Br₂CsF₄HfRb in Cm, monoclinic (1/1 SL) was studied in TM (remark: doubtful: it includes the strain energy of another functional's geometry), where its E_f equals -3.0 eV atom⁻¹.
ordered Sn₀.₅Ge₀.₅O₂ in I4̄m2, tetragonal was studied in r²SCAN (remark: doubtful), where its hole conductivity effective mass (directional harmonic mean) equals 2.814 m0.
Within rev-vdW-DF2, SnO in Pmn21 is found to have an electron band mass of 0.34 m0.
AgCaCuSb₂Sr₃ in Pmm2, orthorhombic (1/1 SL) was studied in MACE-MPA-0 (machine-learned potential), where its V/N equals 30 Å^3/atom.
Within HSE, Al₂MgS₂Se₂ in C2, monoclinic (1/1 SL) is found to have a density ρ of 2.992 g/cc, an average nearest-neighbor distance ⟨dNN⟩ of 2.326 Å, an a of 7.909 Å, a cell length b of 10.41 Å, a lattice constant c of 5.598 Å and a conventional-cell β of 133.7 deg.
Within WC, the Mn-Cu-Zn-Ga compound MnCu₄ZnGa₂ in P4/mmm, tetragonal is found to have a DOS within ~0.4 eV of EF of 0.369 states/eV per atom, a spin polarization near the Fermi level of -11.14 % and a maximum site-projected spin moment of 3.126 μ_B.
Within DFT-LDA, an ultrathin sheet of iron chloride FeCl₂ (bilayer, 0° twist, Cl atop Fe) is found to have a total magnetic moment per atom of 1.3 μ_B/atom.
Within HSE, the potassium sodium copper telluride KNaCu₂Te₂ in P3̄m1, trigonal is found to have a hole conductivity effective mass (directional harmonic mean) of 0.247 m0.
Within DFT-LDA, the Mn-Pt-Ni compound MnPtNi₆ in P4/mmm, tetragonal (2/2 SL) is found to have an E_f of 0.0 eV atom⁻¹.
Within r²SCAN, delafossite CuAlO2 in R-3m is found to have an electron band mass of 0.72 m0.
the calcium manganese oxide CaMnO₂ in Pmmm, orthorhombic (3/3 SL) was studied in GGA-PBEsol, where its total magnetic moment per atom equals 1.2 μ_B/atom.
the palladium nickel silicide PdNiSi in P4/nmm, tetragonal was studied in GGA-PBEsol, where its DOS within ~0.4 eV of EF equals 0.178 states/eV per atom.
Within DFT-LDA, the rubidium strontium calcium arsenide Rb₂SrCaAs₂ in P4̄m2, tetragonal (remark: doubtful: it includes the strain energy of another functional's geometry) is found to have an E_f of -0.8 eV atom⁻¹.
Within GGA-PBEsol, HfZrO4 in P21 (2 + 2 superlattice) is found to have a V/N of 11 Å^3/atom.
Within PET-OMat-S (machine-learned potential), orthorhombic TiNiSi in Pnma is found to have a V/N of 13 Å^3/atom. As measured, it has a volume of 13.19 Å³/atom (diffraction).
ordered Cr₄In₀.₅Ga₀.₅ in P4/n, tetragonal (2/2 SL) was studied in GGA-PBEsol, where its V/N equals 12 Å^3/atom.
the Ni-Li compound Ni₃Li in Pm3̄m, cubic was studied in LAK, where its total magnetic moment per atom equals 0.4 μ_B/atom.
Within N12, ordered Ta₁.₅Nb₁.₅Te in R32, rhombohedral (1/1 SL) is found to have a V/N of 18 Å^3/atom.
Within PET-OMat-S (machine-learned potential), rock-salt NY in Fm3̄m, cubic is found to have a V/N of 15 Å^3/atom. In the lab, NY (Fm-3m) shows a volume of 14.50 Å³/atom (diffraction).
Within HSE, the Au-Cu-Co-Sn compound AuCuCoSn in Pmmm, orthorhombic is found to have a computed Eg of 0.0 eV.
Within SevenNet-0 (machine-learned potential), Ca₄Ge₂LaLuN₂ in P4/mmm, tetragonal (1/1 SL) is found to have a Hill shear modulus of 36.98 GPa, a Young's modulus (Voigt–Reuss–Hill average) of 93.62 GPa, a C11 of 111.2 GPa, a C12 of 28.26 GPa, a C13 of 46.66 GPa and a C33 of 144.8 GPa.
An ultrathin sheet of AsGaSiTe was studied in HSE12 (remark: doubtful), where its ionization potential equals 6.0 eV.
the K-Na-Cd-Bi compound KNaCd₂Bi₂ in P3̄m1, trigonal was studied in GGA-PBEsol, where its computed Eg equals 0.0 eV.
the Ni-Ga-Sn-Al compound Ni₂GaSnAl in P2/m, monoclinic (1/1 SL) was studied in PET-OMat-S (machine-learned potential), where its Hill shear modulus equals 56.99 GPa, its Young's modulus (Voigt–Reuss–Hill average) equals 146.6 GPa, its Poisson's ratio (Hill) equals 0.286, its longitudinal acoustic velocity (polycrystalline average) equals 5.138 km/s, its polycrystalline transverse sound velocity equals 2.813 km/s and its Debye temperature derived from elastic moduli equals 375.8 K.
Within MACE-MPA-0 (machine-learned potential), the Ca-Co-Ir-Pb compound Ca₄Co₃Ir₃Pb₂ in R3̄m, rhombohedral (2/2 SL) is found to have an E_f of -0.1 eV atom⁻¹.
the Ti-Sn compound Ti₃Sn in Pm3̄n, cubic was studied in HSE, where its DOS within ~0.4 eV of EF equals 1.175 states/eV per atom.
Within r²SCAN, L12 Pd₃Sn is found to have a V/N of 16 Å^3/atom. When it is measured, the volume is 15.61 Å³/atom (diffraction).
YCo2Ge in Cmcm was studied in SevenNet-0 (machine-learned potential), where its Debye temperature derived from elastic moduli equals 325.0 K.
ZrGeO4 in Cmmm was studied in GGA-PBEsol, where its electron band mass equals 0.37 m0.
the Cr-Fe-Pt compound CrFePt₂ in Pmm2, orthorhombic was studied in GGA-PBEsol (remark: not the ground state; doubtful), where its DOS within ~0.4 eV of EF equals 1.032 states/eV per atom, its spin polarization near the Fermi level equals -0.58 % and its maximum site-projected spin moment equals 2.602 μ_B.
Within MS2, the lead cadmium tin selenide Pb₂CdSnSe₄ in P2/m, monoclinic (remark: doubtful: it includes the strain energy of another functional's geometry) is found to have an E_f of -0.5 eV atom⁻¹.
Ge₃Pt₄SiTa₂Zr₂ in P1, triclinic (2/2 SL) was studied in PET-OMAD-S (machine-learned potential), where its Hill shear modulus equals 69.01 GPa, its Young's modulus (Voigt–Reuss–Hill average) equals 184.6 GPa, its Poisson's ratio (Hill) equals 0.338, its longitudinal acoustic velocity (polycrystalline average) equals 4.550 km/s, its polycrystalline transverse sound velocity equals 2.253 km/s and its Debye temperature derived from elastic moduli equals 298.9 K.